- CdMg₃Te₄ in Pmm2, no. 25: PBEsol volume per atom 33.6 Å^3/atom
- Sc₂Zr₂FeRuCo₂ in I4mm, no. 107, +2.4% (001) biaxial strain: r2SCAN εzz (z normal to the (001) plane) -1.182 %
- Pb₄SSeTe₂ in R3m, no. 160: r2SCAN0 theoretical bandgap 2.17 eV
- CdCoNiPb in F4̄3m, no. 216: SevenNet-0 (machine-learned potential) heat of formation 0.29 eV atom⁻¹
- TaNbCo₂SiGe in I4̄, no. 82: r2SCAN frequency of the highest optical mode at Γ in the computed cell 366.7 cm-1, mixing enthalpy with respect to P4̄m2 TaNbCo₂Si₂ and P4̄m2 TaNbCo₂Ge₂ -1.284 meV per atom
- Rb4HI2Cl in Cmmm: PBEsol heat of formation -1.30 eV atom⁻¹
- SrSn₄ in I4/mmm, no. 139: LDA theoretical bandgap 0.00 eV; vs measured: SrSn4 (Cmcm): band gap = 0 eV (a metal, no gap)
- WNbCN in Pmma, no. 51: HSE06 theoretical bandgap 0.00 eV
- CdHgC4N4Se3S in P1: r2SCAN theoretical bandgap 2.63 eV
- BaCu₃O₄ in Cmmm, no. 65, +4.5% strain along [001], no Poisson relaxation: r2SCAN (remark: doubtful: two programs disagree under PBEsol) ΔE vs. the undeformed cell 6.220 meV per atom
- Cs₄PI in R3̄m, no. 166: r2SCAN min. optical phonon freq. at Γ (imag. as negative) 23.99 cm-1
- Pd₂Al₃Sn in Pn3̄m, no. 224: MS2 DOS within ~0.4 eV of EF 0.347 states/eV per atom